{"formula": "Cu2GeSe3 (copper germanium selenide)", "sg": "Cm", "xc": "HSE06", "theoretical band gap [eV]": 0.00, "measured": "Cu2GeSe3 (monoclinic): band gap = 0.78 eV"}
{"formula": "rhombohedral tungsten disulfide", "xc": "LDA", "theoretical band gap [eV]": 1.06, "measured": "optical gap = 2.07 eV (3R)"}
{"formula": "Al5Mn2Sc", "sg": "I4/mmm", "case": "(001) in-plane biaxial strain of -0.8%", "xc": "r²SCAN", "theoretical band gap [eV]": 0.00}
{"formula": "Ag14CoIr", "sg": "Cmmm", "xc": "r²SCAN", "theoretical band gap [eV]": 0.00}
{"formula": "GeLiRhZr", "sg": "F-43m", "xc": "HSE06", "theoretical band gap [eV]": 2.12}
{"formula": "ilmenite-type magnesium metagermanate", "sg": "R-3", "case": "-0.5% uniaxial deformation along [1-100]", "xc": "HSE06", "theoretical band gap [eV]": 6.03, "measured": "unstrained MgGeO3 (Pbca): optical gap = 5.68 eV (polycrystal, 295 K, diffuse reflectance)"}
{"formula": "C3H20N4Te10", "sg": "Fmm2", "xc": "MGGAC", "theoretical band gap [eV]": 0.81}
{"formula": "CoCu2O2S2Sr2", "sg": "I4/mmm", "xc": "MS0", "theoretical band gap [eV]": 0.00}
{"formula": "C2H6Br2SSe", "sg": "P21/c", "case": "pressure: 1 GPa", "xc": "GW (G₀W₀@r2SCAN)", "theoretical band gap [eV]": 4.12}
{"formula": "SbN9", "sg": "R-3", "case": "at 2 GPa", "xc": "evGW0@r2SCAN", "theoretical band gap [eV]": 4.79}
{"formula": "Al5AsGaP5", "sg": "Pmm2", "xc": "r2SCAN+D3(BJ)+SOC", "theoretical band gap [eV]": 1.73}
{"formula": "CaZrO3 (calcium zirconate)", "sg": "Amm2", "xc": "M05-2X", "theoretical band gap [eV]": 8.20}
{"formula": "C6MoSi4Zr", "sg": "Pmm2", "xc": "PBEsol", "theoretical band gap [eV]": 0.00}
{"formula": "CH4N2Se", "sg": "P4/nmm", "case": "pressure: 1 GPa", "xc": "evGW0@r2SCAN", "theoretical band gap [eV]": 6.74}
{"formula": "BrRhTe", "sg": "P3m1", "xc": "HSE06", "theoretical band gap [eV]": 1.43}
{"formula": "As2NNi2Sr2", "sg": "C2/m", "xc": "HSE06", "theoretical band gap [eV]": 0.00}
{"formula": "C17H10FN3O2", "sg": "P-1", "case": "pressure: 3 GPa", "xc": "GW (G₀W₀@r2SCAN)", "theoretical band gap [eV]": 3.81}
{"formula": "Ru (ruthenium)", "sg": "Pm-3n", "xc": "r2SCAN-L", "theoretical band gap [eV]": 0.00, "measured": "Ru (phase not stated): band gap = 0 eV (a metal, no gap)"}
{"formula": "CaGeO7SiZr", "sg": "P1", "xc": "HSEsol", "theoretical band gap [eV]": 6.33}
{"formula": "SnMn2SeS2", "sg": "C2/m", "case": "on the lattice of SnPt2SeS2", "xc": "PBEsol+DMFT", "theoretical band gap [eV]": 0.00}
{"formula": "AlCuZr2", "sg": "P4/mmm", "xc": "PBEsol", "theoretical band gap [eV]": 0.00}
{"formula": "GaAs", "sg": "Cmcm", "case": "on the lattice of InAs", "xc": "HSE06", "theoretical band gap [eV]": 0.00, "measured": "GaAs (phase not stated): band gap = 1.5 eV (p-type, from I-V curves on (110) surface, scanning tunneling spectroscopy)"}
{"formula": "Ag2Au4Bi3", "sg": "C2/m", "case": "at the lattice parameters of Au4Ag2In3", "xc": "PBEsol", "theoretical band gap [eV]": 0.00}
{"formula": "Ti3VO8", "sg": "Immm", "case": "-0.75% biaxial strain in the (100) plane", "xc": "PBEsol", "theoretical band gap [eV]": 0.00}
{"formula": "MgNi2Ru6Sc3", "sg": "R3m", "case": "at the lattice parameters of YSc3Ru6Ni2", "xc": "r²SCAN", "theoretical band gap [eV]": 0.00}
{"formula": "SiSn", "sg": "P63mc", "xc": "HSE06", "theoretical band gap [eV]": 0.94}
{"formula": "Al5CuRu4", "sg": "P4/mmm", "case": "-3% uniaxial deformation along [100]", "xc": "r²SCAN", "theoretical band gap [eV]": 0.00}
{"formula": "HfSbV", "sg": "I4/mmm", "case": "+1% biaxial strain parallel to (110), zero out-of-plane strain", "xc": "HSE06", "theoretical band gap [eV]": 0.00}
{"formula": "C22H24S2", "sg": "P-1", "case": "pressure: 0.5 GPa", "xc": "rVV10", "theoretical band gap [eV]": 2.50}
{"formula": "Cl2GeY2", "sg": "R-3m", "xc": "HSE06+D3(BJ)", "theoretical band gap [eV]": 0.53}
{"formula": "HoNaO2", "sg": "R-3m", "xc": "PBEsol", "remark": "doubtful", "theoretical band gap [eV]": 0.38}
{"formula": "Cr4PdAlS8", "sg": "F-43m", "case": "spins tetrahedral", "xc": "PBEsol", "theoretical band gap [eV]": 0.00}